DFT results

ZnSe (zinc(II) selenide) (R3m), ε_biax = -1% in the (0001) plane by PET-OMat-S (machine-learned potential) => average volume per atom 23.3 Å³ per atom; vs measured: unstrained ZnSe (F-43m): volume 22.76 Å³/atom (diffraction)
FePdCu2 (P4mm) by PBEsol => average volume per atom 12.2 Å³ per atom
In2Ga2BSb5 (I-4m2) by PBEsol => c33 83.59 GPa, c44 33.97 GPa, Poisson's ratio (Hill) 0.293, Vickers hardness HV from an empirical formula 3.860 GPa, polycrystalline longitudinal sound velocity 3.886 km s⁻¹, transverse acoustic velocity vT in polycrystalline form 2.104 km s⁻¹
Cr4PtGaS8 (F-43m) by HSE06 => E_f -0.87 eV per atom